Simulation summary

PET-OMat-S+D3(BJ) (machine-learned potential) predicts that wurtzite ZnS in P63mc (started as wurtzite) has a formation enthalpy of -0.87 eV/atom. In the lab, ZnS (F-43m) shows a formation enthalpy of -206.1 kJ/mol, or -1.068 eV/atom. PET-MAD-S 1.6 (machine-learned potential) gives InGaAl4N6 in Cm a wavenumber of the lowest-lying optical phonon at the Brillouin zone centre (negative if imaginary) of 119.7 cm^-1. r2SCAN gives ordered YScAl0.5In0.5N3 in P2/m ((001)-plane biaxial strain: -4.5%, cell clamped out of plane) (remark: doubtful) a directional harmonic mean hole mass ⟨1/mh*⟩⁻¹ of 0.460 m₀. PBE predicts that B1 NdSe has an atomic volume of 27.5 Å3/atom. Experiment gives NdSe (Fm-3m) a volume of 24.25 Å³/atom (diffraction). Stillinger-Weber (force field) gives a sheet of MoW2S6 an average in-plane Young's modulus of the sheet of 114.3 N/m. PBE predicts that Ba3Ti2SnO9 in Cmmm (remark: doubtful) has a directional harmonic mean hole mass ⟨1/mh*⟩⁻¹ of 1.214 m₀. PBEsol gives CuAu-ordered AgInSe2 ((110) plane strained biaxially by +3%) (remark: without LO-TO splitting) a highest optical phonon frequency at Γ of 205 cm^-1. In experiments on unstrained AgInSe2 (I-42d), the highest zone-centre phonon is 219 cm⁻¹ (single crystal, polarised far-infrared reflectivity at room temperature). r2SCAN predicts that K2Fe3ZrF12 in R-3m has a total magnetic moment per atom of 0.22 Bohr magnetons per atom. rSCAN predicts that AlSb in Pa-3 has a computed E_gap of 0.30 eV. In experiments on AlSb (sphalerite, F-43m), the band gap is 1.6 eV (298 K). RPBE gives Fe in Fm-3m (remark: doubtful) an electronic DOS in a window of about ±0.2 eV centered on the Fermi energy of 1.767 states/eV per atom, an average Fermi velocity of 3.492 10⁵ m/s, a Voigt–Reuss–Hill shear modulus of 168.9 GPa, a Young's modulus (Voigt–Reuss–Hill average) of 418.8 GPa, an elastic constant C11 of 402.1 GPa and an elastic constant C12 of 200.5 GPa. Experimentally, Fe (Im-3m) has a shear modulus of 81.4 GPa (293 K) and a Young's modulus of 206 GPa (commercially pure). PET-OMat-S (machine-learned potential) predicts that Pt2CdSe3 in P-3m1 has an elastic constant C44 of 20.26 GPa, a Poisson's ratio νH in the Hill approximation of 0.306, an aggregate compressional wave velocity VP of 3.058 km/s, a vt (polycrystal) of 1.617 km/s and a Debye temperature from elastic constants of 192.7 K. PBE gives PtNiSi2 in Pmc21 an electronic DOS in a window of about ±0.2 eV centered on the Fermi energy of 0.247 states/eV per atom. PBEsol predicts that ordered Mg0.25Cd0.5Zn0.25S in P3m1 (ordered P3m1 structure with 10% unlike-atom pairs) has a relative energy taking the P3m1 atomic ordering with 40% unlike-species pairs as zero of 0.292 meV/atom. WC predicts that Pd5CuSn6 in P-3m1 (in the Au5CuSn6 lattice) has a computed E_gap of 0.00 eV. SevenNet-l3i5 (machine-learned potential) gives Pb3Ti2O7 in I4/mmm (remark: without LO-TO splitting) a highest optical phonon frequency at Γ of 602 cm^-1. revPBE gives ordered Ge2.5Si0.5N4 in R-3m (remark: doubtful: it includes the strain energy of another functional's geometry) a formation enthalpy of 0.07 eV/atom. MACE-MPA-0 (machine-learned potential) gives Pd3Cu3Sn2 in Pmm2 a K0 of 118 GPa. GFN1-xTB (tight binding) predicts that SnSi2 in Imma has an atomic volume of 25.1 Å3/atom. PBEsol predicts that Zr3MoN4 in Cmmm has a wavenumber of the lowest-lying optical phonon at the Brillouin zone centre (negative if imaginary) of -41.57 cm^-1. BLYP predicts that Ta2In3 in P4/m has an atomic volume of 21.7 Å3/atom. PBEsol gives TiNbAl6 in Cmmm (-1% uniaxial strain along [100]) an electronic DOS in a window of about ±0.2 eV centered on the Fermi energy of 0.308 states/eV per atom, a strain energy per atom of 1.521 meV/atom and a uniaxial stress (tension positive) of -3.094 GPa. PBE+D3(BJ) gives MgCl2 in Pmma (remark: without LO-TO splitting) a highest optical phonon frequency at Γ of 451 cm^-1. PBE gives ordered In0.2Ga0.6Al0.2Sb in Imm2 ((001) plane strained biaxially by -2.4%) a length of lattice vector a of 4.361 Å, a b of 4.363 Å, a lattice constant c of 32.06 Å, a ρ_calc of 5.225 g/cc, an avg. NN distance rNN of 2.692 Å and a minimum first-shell distance around In of 2.814 Å. EAM (force field) gives Fe5Co3Ni2 in Cmmm (+2% biaxial strain in the (001) plane) a strain energy per atom of 1.494 meV/atom and an avg. in-plane stress (+ = tension) of 0.658 GPa.